- lead iron tantalate (Pb₂FeTaO₆) (space group P4/mmm, No. 123): PET-OMat-S (machine-learned potential) (remark: not the ground state) average volume per atom 13.2 Å3/atom
- AgMo (space group R3̄m, No. 166): PBEsol average volume per atom 15.8 Å3/atom
- HfSiGe₂ (space group P4̄m2, No. 115): PBEsol crystal density 5.969 g/cm³, mean nearest-neighbour (NN) spacing 2.471 Å, unit-cell parameter a 3.955 Å, lattice parameter c 6.257 Å, ⟨d_NN⟩ (Hf site, 4-fold coordination) 2.635 Å
- hafnium nitride (HfN) (space group P6₃/mmc, No. 194), (0001) plane strained biaxially by +1%: PBEsol average volume per atom 11.6 Å3/atom [experimental value: unstrained HfN (Fm-3m): volume = 11.53 Å³/atom (diffraction)]
- titanium orthosilicate (TiSiO₄) (space group Cmmm, No. 65), uniaxially strained by -0.75% along [100]: PBE wavenumber of the lowest-lying optical phonon at the Brillouin zone centre (negative if imaginary) 81.73 cm⁻¹
- GaInAsSb (space group Pmm2, No. 25), uniaxially strained by -1.5% along [010]: PET-OMat-S (machine-learned potential) average volume per atom 29.6 Å3/atom
- 1T-niobium diselenide (space group P3̄m1, No. 164): rev-vdW-DF2 electronic density of states near the Fermi level (within about 0.2 eV) 0.595 states/eV per atom, average Fermi velocity 4.698 10⁵ m/s
- CdSnO₂ (space group P4mm, No. 99): PBE+D3 (remark: doubtful) electron effective mass 0.44 m₀
- Bi₄SrBaO₁₂ (space group P2/m, No. 10): MACE-MPA-0+D3(BJ) (machine-learned potential) ΔH_f -1.59 eV per atom
- Cd2Sb2O7 (space group Fd-3m): MACE-MPA-0 (machine-learned potential) average volume per atom 12.9 Å3/atom
- CdSn₂MgS₄ (space group Cmmm, No. 65): PBE+D3(BJ) electronic density of states near the Fermi level (within about 0.2 eV) 0.144 states/eV per atom
- Fe₃TiO₆ (space group R3, No. 146), (0001) plane strained biaxially by -1%: PBE average volume per atom 10.3 Å3/atom